{"compound": "Na₂FrAsO₄", "space_group": "I4̄2m", "method": "PET-MAD-S 1.6 (machine-learned potential)", "Voigt–Reuss–Hill shear modulus [GPa]": 16.23, "Hill Young's modulus E_H [GPa]": 43.18, "elastic stiffness c11 [GPa]": 72.60, "elastic stiffness c12 [GPa]": 41.29, "elastic stiffness c13 [GPa]": 26.67, "elastic stiffness c33 [GPa]": 56.13}
{"compound": "MoVSi2", "space_group": "P2/m", "method": "PET-OMAD-S (machine-learned potential)", "Voigt–Reuss–Hill shear modulus [GPa]": 69.72, "Hill Young's modulus E_H [GPa]": 186.6, "ν_H": 0.338, "longitudinal wave speed c_L in a polycrystal [km/s]": 6.722, "transverse wave speed c_T in a polycrystalline solid [km/s]": 3.323, "elastic Debye temperature θ_D [K]": 468.1}
{"compound": "AlGa₃PN₃", "space_group": "Pm", "method": "MACE-MPA-0 (machine-learned potential)", "Voigt–Reuss–Hill shear modulus [GPa]": 59.65, "Hill Young's modulus E_H [GPa]": 150.7, "highest Γ-point phonon frequency of the simulation cell [cm-1]": 515.3, "E_mix (ref. Ga₃AlP₄ and Ga₃AlN₄, both Pm) [meV atom⁻¹]": 192.9, "ν_H": 0.264, "Vickers hardness predicted by an empirical model [GPa]": 9.007}
{"compound": "VZr₃C₂N₂", "space_group": "R3̄m", "method": "PET-OMat-S (machine-learned potential)", "remark": "not the ground state", "Voigt–Reuss–Hill shear modulus [GPa]": 147.3, "Hill Young's modulus E_H [GPa]": 362.5, "elastic stiffness c11 [GPa]": 407.7, "elastic stiffness c12 [GPa]": 131.2, "elastic stiffness c13 [GPa]": 129.8, "elastic stiffness c33 [GPa]": 419.0}
{"compound": "ZnAgMg", "space_group": "I4mm", "method": "PET-OMAD-S (machine-learned potential)", "Voigt–Reuss–Hill shear modulus [GPa]": 21.17, "Hill Young's modulus E_H [GPa]": 57.87, "elastic stiffness c11 [GPa]": 79.85, "elastic stiffness c12 [GPa]": 77.64, "elastic stiffness c13 [GPa]": 60.29, "elastic stiffness c33 [GPa]": 96.20}
{"compound": "SrPbSe2", "space_group": "P4/mmm", "method": "PET-OMAD-S (machine-learned potential)", "Voigt–Reuss–Hill shear modulus [GPa]": 24.08, "Hill Young's modulus E_H [GPa]": 61.53, "ν_H": 0.277, "longitudinal wave speed c_L in a polycrystal [km/s]": 3.481, "transverse wave speed c_T in a polycrystalline solid [km/s]": 1.932, "elastic Debye temperature θ_D [K]": 208.2}
{"compound": "Ga7P3Bi2Sb2", "space_group": "R3m", "method": "DFT (PBEsol)", "Voigt–Reuss–Hill shear modulus [GPa]": 27.92, "Hill Young's modulus E_H [GPa]": 71.93, "elastic stiffness c11 [GPa]": 95.48, "elastic stiffness c12 [GPa]": 41.41, "elastic stiffness c13 [GPa]": 31.49, "elastic stiffness c33 [GPa]": 110.2}
{"compound": "TiY₃B₈", "space_group": "P6/mmm", "method": "PET-OMAD-S (machine-learned potential)", "Voigt–Reuss–Hill shear modulus [GPa]": 162.9, "Hill Young's modulus E_H [GPa]": 372.9, "elastic stiffness c11 [GPa]": 409.3, "elastic stiffness c12 [GPa]": 75.62, "elastic stiffness c13 [GPa]": 67.62, "elastic stiffness c33 [GPa]": 339.4}
{"compound": "NaBaP", "space_group": "P-62m", "method": "PET-OMAD-S (machine-learned potential)", "Voigt–Reuss–Hill shear modulus [GPa]": 18.60, "Hill Young's modulus E_H [GPa]": 47.37, "elastic stiffness c11 [GPa]": 52.38, "elastic stiffness c12 [GPa]": 26.23, "elastic stiffness c13 [GPa]": 22.48, "elastic stiffness c33 [GPa]": 67.68}
{"compound": "HgCd₂STe₂", "space_group": "Cm", "method": "DFT (PBEsol)", "Voigt–Reuss–Hill shear modulus [GPa]": 14.81, "Hill Young's modulus E_H [GPa]": 40.17, "ν_H": 0.356, "longitudinal wave speed c_L in a polycrystal [km/s]": 3.220, "transverse wave speed c_T in a polycrystalline solid [km/s]": 1.522, "elastic Debye temperature θ_D [K]": 162.6}
{"compound": "zinc blende ZnSe", "space_group": "F4̄3m", "method": "PET-OMAD-S (machine-learned potential)", "Voigt–Reuss–Hill shear modulus [GPa]": 27.78, "Hill Young's modulus E_H [GPa]": 72.56, "energy relative to wurtzite [meV atom⁻¹]": -3.16, "ν_H": 0.306, "longitudinal wave speed c_L in a polycrystal [km/s]": 4.308, "transverse wave speed c_T in a polycrystalline solid [km/s]": 2.277, "experiment": "shear modulus 29.1 GPa, Young's modulus 70 GPa (CVD material), Poisson's ratio 0.28 (sphalerite, CVD material), longitudinal speed of sound 4.37 km/s, transverse speed of sound 2.46 km/s"}
{"compound": "VNb₂Ti", "space_group": "F4̄3m", "method": "MACE-MPA-0 (machine-learned potential)", "Voigt–Reuss–Hill shear modulus [GPa]": 8.27, "Hill Young's modulus E_H [GPa]": 24.29, "elastic stiffness c11 [GPa]": 176.2, "elastic stiffness c12 [GPa]": 101.1, "elastic stiffness c44 [GPa]": 0.68, "ν_H": 0.468}
{"compound": "ordered GaP₀.₂As₀.₈", "space_group": "I4̄m2", "method": "PET-OMAD-S+D3(BJ) (machine-learned potential)", "Voigt–Reuss–Hill shear modulus [GPa]": 38.85, "Hill Young's modulus E_H [GPa]": 98.99, "elastic stiffness c11 [GPa]": 134.0, "elastic stiffness c12 [GPa]": 29.67, "elastic stiffness c13 [GPa]": 55.76, "elastic stiffness c33 [GPa]": 106.4}
{"compound": "ordered Ta₀.₂₅Nb₀.₇₅Pd", "space_group": "I4/mmm", "method": "SevenNet-0 (machine-learned potential)", "Voigt–Reuss–Hill shear modulus [GPa]": 33.67, "Hill Young's modulus E_H [GPa]": 95.58, "highest Γ-point phonon frequency of the simulation cell [cm-1]": 186.5, "E_mix (ref. NbPd and TaPd, both P4/mmm) [meV atom⁻¹]": -5.566, "ν_H": 0.420}
{"compound": "ordered Si₀.₃Ge₀.₇", "space_group": "R3m", "method": "PET-OMAD-S (machine-learned potential)", "Voigt–Reuss–Hill shear modulus [GPa]": 43.02, "Hill Young's modulus E_H [GPa]": 107.3, "elastic stiffness c11 [GPa]": 135.1, "elastic stiffness c12 [GPa]": 43.11, "elastic stiffness c13 [GPa]": 34.54, "elastic stiffness c33 [GPa]": 142.2}
{"compound": "MgCu2GeSe4", "space_group": "I-42m", "method": "PET-OMat-S (machine-learned potential)", "Voigt–Reuss–Hill shear modulus [GPa]": 23.28, "Hill Young's modulus E_H [GPa]": 61.33, "elastic stiffness c11 [GPa]": 76.36, "elastic stiffness c12 [GPa]": 48.77, "elastic stiffness c13 [GPa]": 45.09, "elastic stiffness c33 [GPa]": 72.79}
{"compound": "BaSrSn2S6", "space_group": "Amm2", "method": "DFT (PBEsol)", "Voigt–Reuss–Hill shear modulus [GPa]": 23.66, "Hill Young's modulus E_H [GPa]": 62.52, "ν_H": 0.321, "longitudinal wave speed c_L in a polycrystal [km/s]": 4.376, "transverse wave speed c_T in a polycrystalline solid [km/s]": 2.246, "elastic Debye temperature θ_D [K]": 262.7}
{"compound": "Al₄HgSb₄S", "space_group": "R3m", "method": "PET-OMat-S (machine-learned potential)", "Voigt–Reuss–Hill shear modulus [GPa]": 24.81, "Hill Young's modulus E_H [GPa]": 63.37, "elastic stiffness c11 [GPa]": 83.55, "elastic stiffness c12 [GPa]": 29.50, "elastic stiffness c13 [GPa]": 26.55, "elastic stiffness c33 [GPa]": 94.86}
{"compound": "Cd₄ZnBeTe₆", "space_group": "Cm", "method": "PET-OMAD-S (machine-learned potential)", "Voigt–Reuss–Hill shear modulus [GPa]": 16.96, "Hill Young's modulus E_H [GPa]": 45.07, "ν_H": 0.329, "longitudinal wave speed c_L in a polycrystal [km/s]": 3.384, "transverse wave speed c_T in a polycrystalline solid [km/s]": 1.710, "elastic Debye temperature θ_D [K]": 182.1}
{"compound": "Zn₃HgSTe₃", "space_group": "R3m", "method": "DFT (PBEsol)", "Voigt–Reuss–Hill shear modulus [GPa]": 20.03, "Hill Young's modulus E_H [GPa]": 53.10, "elastic stiffness c11 [GPa]": 77.58, "elastic stiffness c12 [GPa]": 35.89, "elastic stiffness c13 [GPa]": 33.25, "elastic stiffness c33 [GPa]": 97.27}
{"compound": "ordered SnSe₀.₈Te₀.₂", "space_group": "Immm", "method": "DFT (PBEsol)", "Voigt–Reuss–Hill shear modulus [GPa]": 27.65, "Hill Young's modulus E_H [GPa]": 70.77, "ν_H": 0.280, "longitudinal wave speed c_L in a polycrystal [km/s]": 3.781, "transverse wave speed c_T in a polycrystalline solid [km/s]": 2.091, "elastic Debye temperature θ_D [K]": 230.6}
{"compound": "PbOsVLi", "space_group": "F4̄3m", "method": "DFT (PBEsol)", "Voigt–Reuss–Hill shear modulus [GPa]": 28.03, "Hill Young's modulus E_H [GPa]": 79.50, "elastic stiffness c11 [GPa]": 203.9, "elastic stiffness c12 [GPa]": 140.4, "elastic stiffness c44 [GPa]": 25.81}
{"compound": "Al₄YMg", "space_group": "Immm", "method": "SevenNet-l3i5 (machine-learned potential)", "Voigt–Reuss–Hill shear modulus [GPa]": 31.28, "Hill Young's modulus E_H [GPa]": 80.76, "ν_H": 0.291, "longitudinal wave speed c_L in a polycrystal [km/s]": 5.860, "transverse wave speed c_T in a polycrystalline solid [km/s]": 3.182, "elastic Debye temperature θ_D [K]": 390.6}
{"compound": "MoRh2Al", "space_group": "I4/mmm", "method": "MACE-MPA-0 (machine-learned potential)", "Voigt–Reuss–Hill shear modulus [GPa]": 71.71, "Hill Young's modulus E_H [GPa]": 193.4, "elastic stiffness c11 [GPa]": 271.0, "elastic stiffness c12 [GPa]": 188.0, "elastic stiffness c13 [GPa]": 175.2, "elastic stiffness c33 [GPa]": 296.9}
{"compound": "NbTaSi₂C₄", "space_group": "P3m1", "method": "DFT (PBEsol)", "Voigt–Reuss–Hill shear modulus [GPa]": 81.15, "Hill Young's modulus E_H [GPa]": 215.7, "elastic stiffness c11 [GPa]": 365.4, "elastic stiffness c12 [GPa]": 111.9, "elastic stiffness c13 [GPa]": 135.5, "elastic stiffness c33 [GPa]": 397.9}
{"compound": "Cu2CdSnS2Se2", "space_group": "Fmm2", "method": "PET-OMat-S (machine-learned potential)", "Voigt–Reuss–Hill shear modulus [GPa]": 21.62, "Hill Young's modulus E_H [GPa]": 57.61, "ν_H": 0.332, "longitudinal wave speed c_L in a polycrystal [km/s]": 4.094, "transverse wave speed c_T in a polycrystalline solid [km/s]": 2.052, "elastic Debye temperature θ_D [K]": 239.4}
{"compound": "IrLiRb₂I₆", "space_group": "P3̄m1", "method": "PET-OMAD-S (machine-learned potential)", "Voigt–Reuss–Hill shear modulus [GPa]": 6.86, "Hill Young's modulus E_H [GPa]": 16.35, "elastic stiffness c11 [GPa]": 18.05, "elastic stiffness c12 [GPa]": 4.42, "elastic stiffness c13 [GPa]": 3.40, "elastic stiffness c33 [GPa]": 21.18}
{"compound": "Hf₃S₄Se₂", "space_group": "P3m1", "method": "rVV10", "Voigt–Reuss–Hill shear modulus [GPa]": 24.54, "Hill Young's modulus E_H [GPa]": 60.69, "elastic stiffness c11 [GPa]": 129.3, "elastic stiffness c12 [GPa]": 26.36, "elastic stiffness c13 [GPa]": 11.05}
{"compound": "Ga₇P₃AsSb₃", "space_group": "R3m", "method": "PET-MAD-S 1.6+D3(BJ) (machine-learned potential)", "Voigt–Reuss–Hill shear modulus [GPa]": 38.64, "Hill Young's modulus E_H [GPa]": 96.55, "elastic stiffness c11 [GPa]": 118.8, "elastic stiffness c12 [GPa]": 36.97, "elastic stiffness c13 [GPa]": 32.19, "elastic stiffness c33 [GPa]": 138.2}
{"compound": "face-centered cubic Rh", "method": "PET-OMAD-S (machine-learned potential)", "Voigt–Reuss–Hill shear modulus [GPa]": 177.8, "Hill Young's modulus E_H [GPa]": 438.9, "elastic stiffness c11 [GPa]": 472.7, "elastic stiffness c12 [GPa]": 176.0, "elastic stiffness c44 [GPa]": 200.7, "highest Γ-point phonon frequency of the simulation cell [cm-1]": 225.4, "experiment": "shear modulus 150 GPa (298 K), Young's modulus 386.4 GPa (298 K), C11 413 GPa (single crystal), C12 194 GPa (single crystal), C44 184.1 GPa (single crystal, 300 K)"}
{"compound": "VK₃S₂Se₂", "space_group": "Cmm2", "method": "SevenNet-0 (machine-learned potential)", "Voigt–Reuss–Hill shear modulus [GPa]": 1.43, "Hill Young's modulus E_H [GPa]": 3.98, "ν_H": 0.390, "longitudinal wave speed c_L in a polycrystal [km/s]": 2.422, "transverse wave speed c_T in a polycrystalline solid [km/s]": 1.030, "elastic Debye temperature θ_D [K]": 88.56}
{"compound": "Hf2Pt2ZnHg", "space_group": "C2/m", "method": "SevenNet-l3i5 (machine-learned potential)", "Voigt–Reuss–Hill shear modulus [GPa]": 35.56, "Hill Young's modulus E_H [GPa]": 98.64, "ν_H": 0.387, "longitudinal wave speed c_L in a polycrystal [km/s]": 3.544, "transverse wave speed c_T in a polycrystalline solid [km/s]": 1.521, "elastic Debye temperature θ_D [K]": 194.4}